DFT results

| Formula | Symmetry | System | measured | Functional | Result |
|---|---|---|---|---|---|
| potassium molybdenum fluoride (KMo2F7) | I4/mmm, no. 139 | - | - | r2SCAN+U | calculated band gap E_g 3.60 eV |
| yttrium tetraboride | P4/mbm, no. 127 | - | bulk modulus = 185 GPa (powder, high-pressure X-ray diffraction) | r²SCAN | K_0 183 GPa |
| Sr(OH)2·H2O | Cm, no. 8 | - | - | r2SCAN+rVV10 | ρ_calc 2.95 g cm⁻³; decomposition energy (negative if stable) 28 meV per atom; crystal binding energy relative to isolated atoms 4.13 eV atom⁻¹ |
| CuGaGe2N4 | Pc, no. 7 | - | - | HSE06 | calculated band gap E_g 1.99 eV |
| cesium manganese fluoride (Cs3MnF5) | P4/mmm, no. 123 | - | - | r2SCAN+U | formation energy per atom -2.97 eV atom⁻¹ |
| CuNi2Sb2O6(OH)4 | P21/c | - | - | r²SCAN | volume per atom 8.9 Å3/atom |
| MnIr3 intermetallic | Pm-3m, no. 221 | - | - | PBE | largest atomic magnetic moment 2.52 Bohr magnetons; saturation magnetisation μ_0M_s 0.43 T; abs(P(E_F)) 52 %; ferromagnetic stabilization energy relative to the lowest competing magnetic order 31 meV per magnetic atom |
| lead beryllium oxide (PbBeO3) | R-3c, no. 167 | - | - | r²SCAN | G-modulus 71 GPa; elastic modulus 186 GPa |
| PdTl4Pb3 intermetallic | I4/m, no. 87 | - | - | r²SCAN | ρ_calc 11.17 g cm⁻³; crystal binding energy relative to isolated atoms 2.66 eV atom⁻¹; electronic DOS g(E_F) 0.584 per eV per atom |
| Sm2Zn7 intermetallic | Cmcm, no. 63 | - | - | PBE | G-modulus 17.3 GPa; elastic modulus 48 GPa |
| titanium ruthenium fluoride (TiRuF8) | P2_1/c, no. 14 | transition: Néel | - | r2SCAN+U fit to orders | Curie–Weiss temperature Θ_CW from exchange parameters fitted to magnetic orderings -41 K; magnon band width W_mag (fit to spin configurations) 8 meV; spin-wave velocity (total-energy mapping) 3.4 km s⁻¹ |
| FeGeP2 | Pna2_1, no. 33 | - | - | r²SCAN | calculated minimum direct band gap 0.29 eV |
| cesium ruthenium oxide (CsRuO3) | P6_3/mmc, no. 194 | - | - | r2SCAN+rVV10 | total magnetic moment per atom 0.60 μB per atom |
| barium orthoarsenate | R-3m, no. 166 | - | density = 5.6 g/cm³ (trigonal) | r²SCAN | ρ_calc 5.57 g cm⁻³; decomposition energy (negative if stable) -171 meV per atom; crystal binding energy relative to isolated atoms 5.18 eV atom⁻¹ |
| Li2CdSiS4 | Pmn2_1, no. 31 | - | band gap = 3.76 eV (orthorhombic) | HSE06 | calculated minimum direct band gap 3.96 eV |
| NaInTeSe | I2_12_12_1, no. 24 | - | - | HSEsol | calculated minimum direct band gap 2.22 eV; calculated energy gap including spin-orbit interaction 2.06 eV; ρ_calc 4.32 g cm⁻³; decomposition energy (negative if stable) 18 meV per atom |
| Li3MnPS | P4/nmm | - | - | HSE06 | calculated minimum direct band gap 2.22 eV |
| cesium cobalt oxide (CsCoO2) | C2/c, no. 15 | - | - | r2SCAN+U | calculated minimum direct band gap 2.01 eV |
| KH3CO | P2_1/m, no. 11 | - | - | r²SCAN | formation energy per atom -0.70 eV atom⁻¹ |
| AgBS2 | I-42d, no. 122 | - | - | HSE06 | calculated minimum direct band gap 3.14 eV |
| Si2NHCl6 | Cm, no. 8 | - | - | r2SCAN+D4 | formation energy per atom -1.31 eV atom⁻¹ |
| Fe7Pt2Ga intermetallic | Cmmm, no. 65 | - | - | r²SCAN | volume per atom 12.9 Å3/atom |
| MnBe5 intermetallic | F-43m, no. 216 | - | - | r²SCAN | largest atomic magnetic moment 3.05 Bohr magnetons; saturation magnetisation μ_0M_s 0.68 T; abs(P(E_F)) 22 %; ferromagnetic stabilization energy relative to the lowest competing magnetic order 59 meV per magnetic atom |
| ReO3 | Fd-3m | - | ReO3 (cubic, Pm-3m): formation enthalpy = -610.9 kJ/mol (298 K) | PBE | formation energy per atom -1.50 eV atom⁻¹ |
| Si2O(BO3)2 | P-3, no. 147 | - | - | r²SCAN | ρ_calc 2.28 g cm⁻³; decomposition energy (negative if stable) 34 meV per atom; crystal binding energy relative to isolated atoms 6.55 eV atom⁻¹ |
| ordered LiSr0.5Ca0.5Bi | P-3m1, no. 164 | - | - | r²SCAN | ρ_calc 5.59 g cm⁻³; crystal binding energy relative to isolated atoms 2.91 eV atom⁻¹ |
| NiCoSiO4 | Imma, no. 74 | - | - | r2SCAN+U | formation energy per atom -2.05 eV atom⁻¹ |
| silver palladium oxide (Ag2Pd3O8) | C2/m, no. 12 | - | - | r²SCAN | formation energy per atom -0.34 eV atom⁻¹ |
| niobium cobalt beryllium silicide (NbCo4Be2Si2) | P4/mmm, no. 123 | - | - | r²SCAN | ρ_calc 6.90 g cm⁻³; decomposition energy (negative if stable) 189 meV per atom; crystal binding energy relative to isolated atoms 5.02 eV atom⁻¹; electronic DOS g(E_F) 0.47 per eV per atom |
| strontium beryllium phosphide (Sr2BeP2) | Cmc2_1, no. 36 | - | - | HSE06 | formation energy per atom -1.00 eV atom⁻¹ |
| Tl2ZnTe4 | I-42d | - | - | r2SCAN+rVV10 | volume per atom 34.0 Å3/atom |
| lithium lanthanum oxide (LiLaO2) | P3m1, no. 156 | - | - | HSE06 | calculated band gap E_g 5.64 eV |